Computed values

Na2MnP2 (space group Ibam) was studied in DFT (r2SCAN), where its V/N equals 21.1 Å³ per atom.
Sr3PbO4 (space group Pm-3m) was studied in DFT (r2SCAN), where its V/N equals 17.3 Å³ per atom.
CrK3S4 (space group #42) was studied in DFT-PBE, where its V/N equals 28.6 Å³ per atom.
Within r2SCAN+U+rVV10, PbFe4As10O22 (space group P-1) is found to have a V/N of 14.7 Å³ per atom. Experiment gives PbFe4As10O22 (P-1) a volume of 15.02 Å³/atom (diffraction).
SnYb (space group #123) was studied in DFT (r2SCAN), where its V/N equals 26.4 Å³ per atom. Experiment gives it a volume of 27.06 Å³/atom (diffraction).
Within DFT (r2SCAN), NaAg2TaS4 (space group P-42m) is found to have a V/N of 32.0 Å³ per atom.
Within DFT (r2SCAN), SnNi2Ac2 (space group #71) is found to have a V/N of 24.4 Å³ per atom.
MnB3 (space group #12) (without spin polarization) was studied in DFT (r2SCAN), where its V/N equals 7.4 Å³ per atom.